Computed values

monoclinic O$_{2}$IF (Cc, #9) / HSE06+BSE / binding energy E$_{b}$ of the lowest-energy direct exciton 0.954 eV / optical gap (lowest bright exciton) 3.626 eV / n at 589 nm including e–h interaction 2.121
triclinic C$_{9}$H$_{7}$N$_{5}$ (P$\bar{1}$, #2), under 4.5 GPa pressure / G0W0+BSE / binding energy E$_{b}$ of the lowest-energy direct exciton 1.427 eV / optical gap (lowest bright exciton) 4.668 eV / n at 589 nm including e–h interaction 1.892
cubic Ba$_{2}$CaUO$_{6}$ (Fm$\bar{3}$m, #225) / HSE06+BSE (remark: doubtful) / binding energy E$_{b}$ of the lowest-energy direct exciton 1.706 eV
tetragonal nitrogen (N) (P4$_{2}$/mnm, #136) / G0W0+BSE / binding energy E$_{b}$ of the lowest-energy direct exciton 6.074 eV / optical gap (lowest bright exciton) 12.19 eV / n at 589 nm including e–h interaction 1.302; vs observed: N2 (solid): refractive index 1.22 (at 488 nm, 60 K)
SiH3F (P21/c) / HSE06+BSE / binding energy E$_{b}$ of the lowest-energy direct exciton 2.470 eV / optical gap (lowest bright exciton) 5.282 eV / n at 589 nm including e–h interaction 1.596
bcc argon (Im$\bar{3}$m, #229) / HSE06+BSE / binding energy E$_{b}$ of the lowest-energy direct exciton 2.487 eV / optical gap (lowest bright exciton) 7.695 eV / n at 589 nm including e–h interaction 1.394; vs observed: Ar (Fm-3m): exciton binding 2.06 eV (by optical transmission); Ar (solid, Fm-3m): refractive index 1.29 (20 K)
SPF3 (Pnma) / HSE06+BSE / binding energy E$_{b}$ of the lowest-energy direct exciton 2.325 eV
monoclinic C$_{2}$H$_{4}$O$_{2}$SSe (Pc, #7), uniaxially strained by -2% along [010] / HSE06+BSE / binding energy E$_{b}$ of the lowest-energy direct exciton 1.977 eV / n at 589 nm including e–h interaction 1.881
monoclinic Pb$_{3}$As$_{2}$O$_{8}$ (C2/m, #12) / HSE06+BSE / binding energy E$_{b}$ of the lowest-energy direct exciton 0.489 eV / n at 589 nm including e–h interaction 2.323; vs observed: Pb3As2O8 (P21/c): refractive index 2.14 (at 589 nm)
rhombohedral NaLi$_{2}$InF$_{6}$ (R3, #146) / G0W0+BSE / binding energy E$_{b}$ of the lowest-energy direct exciton 2.236 eV / optical gap (lowest bright exciton) 7.361 eV / n at 589 nm including e–h interaction 1.417
rhombohedral bismuth ferrite, sheared by +5.4% between the [0001] and [11$\bar{2}$0] axes / HSE06+BSE / binding energy E$_{b}$ of the lowest-energy direct exciton 0.365 eV / optical gap (lowest bright exciton) 3.192 eV / n at 589 nm including e–h interaction 2.695; vs observed: BiFeO3 (rhombohedral perovskite, R3c): refractive index 2.6 (at 445 nm, 298 K, approximate peak value, sol-gel film on Si, trace Bi2Fe4O9, spectroscopic ellipsometry)
LiAlO2 (P63/mmc), at 8 GPa / HSE06+BSE / binding energy E$_{b}$ of the lowest-energy direct exciton 0.632 eV / optical gap (lowest bright exciton) 5.368 eV / n at 589 nm including e–h interaction 1.768; vs observed: LiAlO2 (phase not stated) at ambient pressure: refractive index 1.6223 (at 589 nm, middle principal value)
rhombohedral NaLiGeTeO$_{6}$ (R3, #146), -1% (0001) biaxial strain / G0W0+BSE / binding energy E$_{b}$ of the lowest-energy direct exciton 1.224 eV / optical gap (lowest bright exciton) 5.421 eV / n at 589 nm including e–h interaction 1.786
SrPbZn₂Cl₈ (I4̄), using the SrCaZn₂Cl₈ cell parameters / HSE06+BSE / binding energy E$_{b}$ of the lowest-energy direct exciton 0.708 eV / optical gap (lowest bright exciton) 4.876 eV / strong-absorption edge at α = 10 × 10⁴ cm⁻¹ 4.695 eV / reflectance at 589 nm 12.60 % / refractive index at 589 nm 2.101
rock-salt quicklime (Fm$\bar{3}$m, #225) / HSE06+BSE / binding energy E$_{b}$ of the lowest-energy direct exciton 0.473 eV / optical gap (lowest bright exciton) 5.215 eV / n at 589 nm including e–h interaction 2.005; vs observed: refractive index 1.84 (lime, cubic, at 589 nm)
monoclinic ScInTa$_{2}$O$_{8}$ (P2, #3) / HSE06+BSE / binding energy E$_{b}$ of the lowest-energy direct exciton 0.669 eV / n at 589 nm including e–h interaction 2.202
trigonal NaCaSbCl$_{6}$ (P312, #149) / HSE06+BSE / binding energy E$_{b}$ of the lowest-energy direct exciton 0.826 eV / optical gap (lowest bright exciton) 3.416 eV / n at 589 nm including e–h interaction 2.136
Sr3V2O8 (C2), +1.6% biaxial strain in the (001) plane, other dimensions held / HSE06+BSE / binding energy E$_{b}$ of the lowest-energy direct exciton 1.975 eV / optical gap (lowest bright exciton) 3.813 eV / n at 589 nm including e–h interaction 1.986
cubic potassium thioarsenate (K$_{3}$AsS$_{4}$) (I$\bar{4}$3m, #217), constrained to the Rb$_{3}$AsS$_{4}$ lattice / HSE06+BSE / binding energy E$_{b}$ of the lowest-energy direct exciton 1.460 eV / optical gap (lowest bright exciton) 2.703 eV
triclinic C$_{4}$H$_{12}$F$_{4}$O$_{2}$S$_{2}$Pb$_{2}$ (P$\bar{1}$, #2), under 4.5 GPa pressure / HSE06+BSE / binding energy E$_{b}$ of the lowest-energy direct exciton 1.065 eV / optical gap (lowest bright exciton) 4.223 eV / n at 589 nm including e–h interaction 1.975
monoclinic Si$_{2}$H$_{2}$Cl$_{4}$ (P2$_{1}$/c, #14) / HSE06+BSE / binding energy E$_{b}$ of the lowest-energy direct exciton 1.700 eV / optical gap (lowest bright exciton) 4.131 eV / n at 589 nm including e–h interaction 1.833
tetragonal oxygen difluoride (OF$_{2}$) (P4$_{2}$/mnm, #136) / HSE06+BSE / binding energy E$_{b}$ of the lowest-energy direct exciton 2.365 eV / optical gap (lowest bright exciton) 2.536 eV
B-tantala / G0W0+BSE / binding energy E$_{b}$ of the lowest-energy direct exciton 0.488 eV / optical gap (lowest bright exciton) 4.385 eV / n at 589 nm including e–h interaction 2.405; vs observed: Ta2O5 (phase not stated): refractive index 2.28 (at 400 nm)
rhombohedral strontium hafnate (SrHfO$_{3}$) (R$\bar{3}$c, #167) / HSE06+BSE / binding energy E$_{b}$ of the lowest-energy direct exciton 0.571 eV / n at 589 nm including e–h interaction 2.067
thiourea (CH4N2S) (Pnma) / HSE06+BSE / binding energy E$_{b}$ of the lowest-energy direct exciton 1.465 eV / optical gap (lowest bright exciton) 3.700 eV / n at 589 nm including e–h interaction 1.987
tetragonal carbon diselenide (CSe$_{2}$) (P4$_{2}$/mnm, #136) / HSE06+BSE / binding energy E$_{b}$ of the lowest-energy direct exciton 2.143 eV
RaAs2O6 (P-31m), +2.4% uniaxial strain along [1-100], other dimensions held / HSE06+BSE / binding energy E$_{b}$ of the lowest-energy direct exciton 0.710 eV / n at 589 nm including e–h interaction 1.953
rhombohedral CH$_{6}$BF$_{4}$N$_{3}$ (R3m, #160), under 2 GPa pressure / HSE06+BSE / binding energy E$_{b}$ of the lowest-energy direct exciton 1.902 eV / optical gap (lowest bright exciton) 5.546 eV / n at 589 nm including e–h interaction 1.580
ScGaTa2O8 (Cm) / HSE06+BSE / binding energy E$_{b}$ of the lowest-energy direct exciton 1.177 eV / optical gap (lowest bright exciton) 5.005 eV / n at 589 nm including e–h interaction 2.051
wolframite-type scandium tantalate (P2/c, #13) / G0W0+BSE / binding energy E$_{b}$ of the lowest-energy direct exciton 0.686 eV / optical gap (lowest bright exciton) 5.945 eV / n at 589 nm including e–h interaction 2.202
trigonal Mg$_{4}$SnSiO$_{8}$ (P3m1, #156), uniaxially strained by +1% along [1$\bar{1}$00] / HSE06+BSE / binding energy E$_{b}$ of the lowest-energy direct exciton 0.768 eV / n at 589 nm including e–h interaction 1.855
Li6PO5Br (F-43m), +0.5% biaxial strain in the (001) plane / HSE06+BSE / binding energy E$_{b}$ of the lowest-energy direct exciton 0.849 eV / optical gap (lowest bright exciton) 6.205 eV / n at 589 nm including e–h interaction 1.774